Crystal; Symmetry; System; observed; Functional; Volume [Å³/atom]
B4P2AsSb; Cm, No. 8; -; -; GFN1-xTB (tight binding); 13.3
rutile WO2; -; -; WO2 (P21/c): volume 11.09 Å³/atom (diffraction); AM05; 11.0
cubic LaAlO3; Pm-3m; -1% biaxial strain in the (001) plane; unstrained LaAlO3 (Pm-3m): volume 11.11 Å³/atom (diffraction); optB86b-vdW; 10.8
PbCdSeTe; Amm2, No. 38; -; -; PBE+D3(BJ); 29.1
CaCu5-type SrCu5; P6/mmm; +3% biaxial strain in the (0001) plane; unstrained SrCu5 (P6/mmm): volume 16.21 Å³/atom (diffraction); r2SCAN; 16.3
NbO2; C2/m, No. 12; uniaxial strain ε = -1.5% along [001]; unstrained NbO2 (I41/a): volume 11.72 Å³/atom (diffraction); PBE; 13.7
Ge2SbScO5; P3m1, No. 156; -; -; rev-vdW-DF2; 14.8
perovskite CdSnO3; -; -; -; PET-OMat-S (machine-learned potential); 12.7
PtIrGeSi; Pmn2_1, No. 31; -; -; MACE-MPA-0 (machine-learned potential); 15.5
AgCu3In2; Amm2, No. 38; (001) plane strained biaxially by +2.4%; -; PBEsol; 15.9
TlAl2CAs; P4mm, No. 99; (001) plane strained biaxially by +1%; -; PBEsol; 20.4
rutile HfO2; P42/mnm; +1% uniaxial strain along [110]; unstrained HfO2 (P21/c): volume 11.53 Å³/atom (diffraction); SevenNet-0+D3(BJ) (machine-learned potential); 12.6
PtNiSn2; P-3m1, No. 164; -; -; PET-OMat-S (machine-learned potential); 19.1
rutile TiO2; -; -; volume 10.41 Å³/atom (diffraction); PET-MAD-S 1.6 (machine-learned potential); 10.4
PbZrO3; Amm2, No. 38; -; volume 14.36 Å³/atom (diffraction); SevenNet-l3i5 (machine-learned potential); 15.2
Sr3Mg2Ni8Sn; C2/m, No. 12; -; -; PBE; 18.9
hcp Re; P63/mmc; -; volume 14.71 Å³/atom (diffraction); PET-OMAD-S (machine-learned potential); 14.6
α-Ge3N4; -; (0001) plane strained biaxially by +3%; -; PET-MAD-S 1.6 (machine-learned potential); 12.9
HfTaGe2; P4/mmm, No. 123; -; -; LDA; 18.0
GeSiO4; Cmmm, No. 65; uniaxial strain ε = -1.6% along [100]; -; PBEsol; 8.5
LiNiAl2; Fm-3m, No. 225; -; -; PBEsol; 12.4
CdInAlO4; R3m, No. 160; P = 1.5 GPa; -; PBE; 12.6
D022 NbGa3; -; -; volume 15.69 Å³/atom (diffraction); PW91; 16.1
ZrNb2V3N6; P3m1, No. 156; uniaxial strain ε = +2% along [0001]; -; PBE; 10.0
CrAuO2; R-3m, No. 166; P = 10 GPa; -; r2SCAN; 11.4
hydrophilite (CaCl2); -; -; volume 28.09 Å³/atom (diffraction); PET-OMAD-S (machine-learned potential); 27.7
SrCd2As2; P-3m1, No. 164; uniaxial strain ε = +2% along [1-100]; -; PET-MAD-S 1.6 (machine-learned potential); 26.1
FeTaO2Se2; P2/m, No. 10; uniaxial strain ε = +1.5% along [001]; -; PET-OMat-S (machine-learned potential); 16.9
InAlO3; R3c, No. 161; -; -; r2SCAN; 10.2
InGaNSb; Pmm2, No. 25; -; -; PBEsol; 20.9
CePdSn; F-43m, No. 216; -; CePdSn (Pnma): volume 23.61 Å³/atom (diffraction); MACE-MPA-0 (machine-learned potential); 25.9
CuZnAlP2; Pmmm; -; -; PBE+D3(BJ); 17.4